First-principles data

## InAl5P2As4 (P3m1), -1% axial strain in the [1-100] direction
GW (G₀W₀@PBE) results
computed band-gap energy: 1.25 eV

## Al2Na2As3 (P21/c), under biaxial strain of +2.4% in the (010) plane
DFT (PBEsol) results
V/N: 23.2 Å³/atom
lab value: unstrained Al2Na2As3 (P21/c): volume = 22.70 Å³/atom (diffraction)

## Sc3LaS6 (Imm2)
SCAN results
computed band-gap energy: 1.39 eV

## orthorhombic MnLaO3
hybrid DFT (HSE06) results
maximum local spin moment: 3.894 μB
lab value: ordered moment = 3.7 μB (for Mn)

## CrZr6Sb2 (P-62m), [1-100] axis strained by -1.5%, remaining dimensions unchanged
PBEsol+DMFT results
max. long-lived d moment (PM state): 0.441 μB
instantaneous d-shell moment (maximum over sites): 2.076 μB
mass enhancement factor: 1.083

## CdLaPSe (R-3m)
mBJ results
reciprocal of the direction-averaged inverse hole effective mass: 0.904 m₀

## C7H6ClNO4S (P-1), -0.5% axial strain in the [001] direction
HSE12 results
remark: doubtful: the cell may not be fully relaxed
computed E_g (direct): 4.014 eV

## Bi2O2Se (I4/mmm), -1.5% uniaxial strain along [100]
hybrid DFT (HSE06) results
cell length c: 12.29 Å
D_calc: 9.609 g/cm3
mean nearest-neighbour (NN) spacing: 2.491 Å
minimum first-shell distance around Se: 3.274 Å
longest Se bond length in the first coordination shell: 3.898 Å
average transverse strain: 0.465 %
lab value: unstrained Bi2O2Se (I4/mmm): a = 3.891, c = 12.21 Å (quoted from Boller 1973)

## Ba3Ga2O6 (I4/mmm)
DFT (r2SCAN) results
reciprocal of the direction-averaged inverse hole effective mass: 1.204 m₀

## Bi5SbS4Te5 (P3m1)
PET-OMat-S+D3(BJ) (machine-learned potential) results
C44: 21.48 GPa
Poisson's ratio (Hill): 0.297

## AlCo5IrMo (Amm2), under biaxial strain of -1.5% in the (100) plane
GAM results
remark: doubtful: the average over energy may be far from the value at the Fermi level itself, and can even change the other way
average DOS within approximately ±0.2 eV of the Fermi level: 1.369 states/eV per atom

## SnAg2SiTe4 (P1), +4.5% axial strain in the [010] direction
DFT (PBEsol) results
V/N: 30.2 Å³/atom